{"compound": "γ-MoC", "space_group": "P-6m2", "method": "PBEsol", "volume per atom [Å³ per atom]": 10.2}
{"compound": "CH6BF4N3", "space_group": "R3m", "measured": "volume 9.73 Å³/atom (diffraction)", "method": "PBEsol+D3(BJ)", "volume per atom [Å³ per atom]": 8.4}
{"compound": "Ca3In2O6", "space_group": "I4/mmm", "method": "r2SCAN+D4", "volume per atom [Å³ per atom]": 14.4}
{"compound": "Ge2ZnS2Te", "space_group": "P-3m1", "method": "PBEsol", "volume per atom [Å³ per atom]": 20.0}